Simulation summary

crystal, space group, case, functional, remark, result, experimental value
TlPtMnTi, #216, -, DFT-PBEsol, doubtful, magnetization M 0.62 μ_B/atom, -
Co2PdFe2Mn, #99, -, DFT-PBEsol, doubtful: it relaxed to a cell whose proportions differ from the given one's by over 8%, density of states N(E) averaged over approximately EF ± 0.2 eV 0.641 states/eV per atom; spin polarization near EF -26.04 %; GH 84.75 GPa; Hill Young's modulus EH 222.0 GPa; C11 293.7 GPa; C12 105.3 GPa, -
ZnMnLa2As2Se2, #115, -, hybrid DFT (HSE06), not the ground state; doubtful: it includes the strain energy of another functional's geometry, enthalpy of formation -1.05 eV atom⁻¹, -
CrZr3Se6, #148, -, PET-OMat-S (machine-learned potential), -, GH 41.17 GPa; Hill Young's modulus EH 95.95 GPa; C11 105.4 GPa; C12 19.95 GPa; C13 24.83 GPa; C33 81.71 GPa, -
SnNiRe, #216, -, PBEsol+DMFT, -, largest paramagnetic-state d-shell local moment at long times 0.123 Bohr magnetons; largest unscreened (instantaneous) d-shell local moment 1.026 Bohr magnetons; mass enhancement m*/m 1.083, -
Ir2NiSi2, P3m1, -, PBEsol+DMFT, -, largest paramagnetic-state d-shell local moment at long times 0.201 Bohr magnetons; largest unscreened (instantaneous) d-shell local moment 1.075 Bohr magnetons; mass enhancement m*/m 1.319, -
AlTaNi2, #123, -, mBEEF, -, V/N 12.6 Å³/atom, -
Ti4Pb2O9F2, #12, +1% biaxial strain in the (010) plane, PET-OMat-S (machine-learned potential), -, V/N 13.1 Å³/atom, -
Mn2PdNiSb2, R3m, -, DFT-PBEsol, -, V/N 17.7 Å³/atom, -
VS2H, #160, -, DFT (r2SCAN), -, computed minimum direct band gap 2.280 eV, -
Ca3HfSnO7, I4mm, -, WC, -, electron band mass 0.43 m₀, -
InGa3AsP3, Amm2, -, PET-OMat-S (machine-learned potential), -, incompressibility 65 GPa, -
Cu2La2O5, #55, +2.4% biaxial strain in the (001) plane, DFT (r2SCAN), -, density of states N(E) averaged over approximately EF ± 0.4 eV 0.244 states/eV per atom; total energy per atom referenced to zero strain 10.27 meV per atom; mean in-plane stress σ∥ (positive = tensile) 5.102 GPa, -
BiScPb2O6, #225, -, TM, -, electron band mass 0.41 m₀, -
coesite (SiO2), -, -1.6% uniaxial strain along [001], hybrid DFT (HSE06), -, unit-cell parameter a 7.164 Å; b-axis length 12.47 Å; lattice parameter c 7.068 Å; crystal density 2.896 g/cm^3; mean nearest-neighbour distance 1.609 Å; d_min(Si–first shell) 1.599 Å, "SiO2 (coesite, C2/c): a = 7.143, c = 12.36 Å (296 K, monoclinic setting with gamma = 120 deg, X-ray diffraction, on the paper's own axes); unstrained SiO2 (α tridymite, C2/c): density = 2270 kg/m³"
In2SeS, -, 2D form, GLLB-SC, -, computed minimum direct band gap 2.950 eV, -
Mn3NbTi2, #123, -0.75% uniaxial strain along [001], MS-B86bl, -, reflectance at 589 nm 56.81 %; index of refraction n for 589 nm light 5.163; imaginary refractive index (589 nm) 3.135; index of refraction n for 193 nm light 0.733; imaginary refractive index (193 nm) 2.607, -
NbInO4, #13, -, DFT (r2SCAN), -, V/N 12.1 Å³/atom, volume = 11.96 Å³/atom (diffraction)
Cd3SbBr3, #221, -, DFT-PBEsol, -, reflectance at 589 nm 29.60 %; index of refraction n for 589 nm light 2.876; imaginary refractive index (589 nm) 1.148; index of refraction n for 193 nm light 1.430; imaginary refractive index (193 nm) 1.199, -
Sn2Pb2AsSb3, #12, -, DFT (LDA), -, V/N 27.8 Å³/atom, -
SrCaAu2Pb2, P-3m1, -, hybrid DFT (HSE06), doubtful: it includes the strain energy of another functional's geometry, enthalpy of formation -0.60 eV atom⁻¹, -
SrSnS2, Amm2, -, rVV10, doubtful: the gap is so narrow that the bands may be inverted, hole conductivity effective mass (directional harmonic mean) 0.193 m₀, -
In3RhIr2Zr3, #189, -, PET-MAD-S 1.6 (machine-learned potential), -, GH 55.88 GPa; Hill Young's modulus EH 148.1 GPa; C11 228.5 GPa; C12 130.0 GPa; C13 113.1 GPa; C33 149.6 GPa, -
AlNi6Fe5, #71, +0.75% uniaxial strain along [001], hybrid DFT (HSE06), -, computed bandgap 0.00 eV, -
Ga2NbTiAs2, #99, on the lattice of TiNbSi2As2, TM, doubtful: the cell isn't fully relaxed, computed bandgap 0.00 eV, -
CrV11, #65, -, DFT-PBEsol, -, V/N 12.8 Å³/atom, -
NaNCO, #160, "+2.4% biaxial strain in the (0001) plane, other dimensions held", DFT-PBEsol, -, static relative permittivity 4.7, -
AgNiRhW, #99, -, HSE12s, -, computed bandgap 0.00 eV, -
MgK4AsP, #160, -, DFT (LDA), -, computed minimum direct band gap 0.492 eV, -
RuCr8, #139, -3% biaxial strain in the (001) plane, MACE-MPA-0 (machine-learned potential), -, total energy per atom referenced to zero strain 29.14 meV per atom; mean in-plane stress σ∥ (positive = tensile) -12.77 GPa, -
Sn2Cd2Sr3, #71, -, AM05, doubtful: it includes the strain energy of another functional's geometry, enthalpy of formation -0.54 eV atom⁻¹, -
Ru3ZrN4, #65, at 12 GPa, DFT (r2SCAN), -, unit-cell parameter a 5.635 Å; b-axis length 8.643 Å; lattice parameter c 3.260 Å; crystal density 9.423 g/cm^3; mean nearest-neighbour distance 2.113 Å; d_min(Ru–first shell) 2.062 Å, -